Simulation summary

Within r²SCANh, CaScPO [Pmma] is found to have a calculated band gap of 0.79 eV. Within DFT (r2SCAN), AuKRbP [P21/m] is found to have a calculated band gap of 1.12 eV. Cs2BrClF2 [I4mm] was studied in DD-PBE0, where its calculated band gap equals 6.59 eV. Within DFT-LDA, Sn3NO4F3 [R3] (at 5 GPa) is found to have a calculated band gap of 0.45 eV. ordered ZnS0.25Se0.75 [P3m1] (at p = 4.5 GPa) was studied in DD-RSH-CAM, where its calculated band gap equals 3.33 eV. Within vdW-DF-cx, Al2BP3 [P3m1] is found to have a calculated band gap of 0.97 eV. Within PBE0, MgKRbH4 [I4mm] is found to have a calculated band gap of 5.10 eV. Within hybrid DFT (HSE06), Hf4TaW3Si4 [I-42m] is found to have a calculated band gap of 0.00 eV. ZnPb3Se4 [P4/mmm] was studied in DFT-LDA, where its calculated band gap equals 0.00 eV. Within DFT-LDA, SnPtNb6 [Pm-3] is found to have a calculated band gap of 0.00 eV. Within DFT-LDA, AlGaScN3 [P3m1] (ε_biax = -0.75% in the (0001) plane) is found to have a calculated band gap of 1.21 eV. Within DFT (r2SCAN), ordered Ba0.25Sr0.5Ca0.25Se [P2/m] (uniaxially strained by -3% along [100]) is found to have a calculated band gap of 2.38 eV. CsRbO2Cl [Cm] was studied in BEEF-vdW, where its calculated band gap equals 0.00 eV. Within optB88-vdW, AgAsO3 [C2/m] is found to have a calculated band gap of 0.00 eV. Within HSE06@PBE, Zn2CaP2 [P-3m1] (ε_biax = -1.5% in the (0001) plane) is found to have a calculated band gap of 1.61 eV. Within DFT (r2SCAN), Nb4Ta2AsP5 [Cm] is found to have a calculated band gap of 0.00 eV. AlW [Pm-3m] was studied in r²SCAN+D3(BJ)-ATM, where its calculated band gap equals 0.00 eV. Within HSEsol, SrCa2Ag [P4mm] is found to have a calculated band gap of 0.00 eV. Within OFR2, MoTi5 [P-1] is found to have a calculated band gap of 0.00 eV. Within hybrid DFT (HSE06), indium phosphate (InPO4) [I-4] is found to have a calculated band gap of 5.37 eV. Experimentally, InPO4 (orthorhombic, Cmcm) has a band gap of 4.5 eV. rhombohedral germanium telluride (uniaxially strained by -1% along [1-100]) was studied in DFT-LDA (remark: doubtful: the k-points may have missed a band edge, or a crossing of bands), where its calculated band gap equals 0.29 eV. Experiment gives unstrained GeTe (distorted rock salt, R3m) a band gap of 0.6 eV. Ca2MgB2O6 [C2/m] was studied in hybrid DFT (HSE06), where its calculated band gap equals 6.31 eV. Sn2NiOsNb2 [I-42d] was studied in hybrid DFT (HSE06), where its calculated band gap equals 0.60 eV. ordered Cd0.25Hg0.25Zn0.5Te [P3m1] was studied in B3LYP, where its calculated band gap equals 1.35 eV.